DFT results

PtAgCuAl [Pmmm], -0.8% uniaxial strain along [010] by optB88-vdW -> volume 14.8 Å³ per atom
Mg4SnGe [P4/mmm, #123] by SevenNet-l3i5 (machine-learned potential) -> volume 24.2 Å³ per atom
Ge4SSeTe2 [C2/m, #12] by SevenNet-0 (machine-learned potential) -> volume 24.3 Å³ per atom
PtCoO2 [R-3m, #166] by PET-OMat-S (machine-learned potential) -> volume 10.5 Å³ per atom
AgHgPS3 [Cc, #9] by PBEsol -> volume 21.0 Å³ per atom
SnGe2Te3 [P4/mmm], at 4 GPa by PBEsol -> volume 25.9 Å³ per atom
tetragonal perovskite monostrontium ruthenate [I4/mcm, #140], +3% axial strain in the [110] direction by PET-OMat-S (machine-learned potential) -> volume 12.6 Å³ per atom [lab value: unstrained SrRuO3 (Pnma): volume 12.08 Å³/atom (diffraction)]
BaB2S4 [Cc, #9], biaxially strained by +1.2% in the (100) plane by PBEsol+D3 -> volume 20.4 Å³ per atom [lab value: unstrained BaB2S4 (Cc): volume 20.99 Å³/atom (diffraction)]
Sr2TaSnO6 [P4/mmm] by PBE -> volume 14.3 Å³ per atom
BiRuO3 [R3m, #160] by PET-OMat-S (machine-learned potential) -> volume 13.4 Å³ per atom
CuAl3 [R-3m, #166] by PBE -> volume 15.1 Å³ per atom
In2GaTe3 [Immm] by PET-MAD-S 1.6 (machine-learned potential) -> volume 28.7 Å³ per atom
aluminium antimonide [Cmcm, #63], +3% axial strain in the [010] direction by revPBE -> volume 25.5 Å³ per atom [lab value: unstrained AlSb (F-43m): volume 28.86 Å³/atom (diffraction)]
La3Ti2N3O4 [I-4m2, #119] by PBEsol -> volume 13.0 Å³ per atom
NaMn2InTe4 [I-42m, #121] by PBE+U -> volume 36.4 Å³ per atom
In2Au2O3S3 [C2, #5], biaxially strained by +1% in the (100) plane by PBEsol -> volume 17.7 Å³ per atom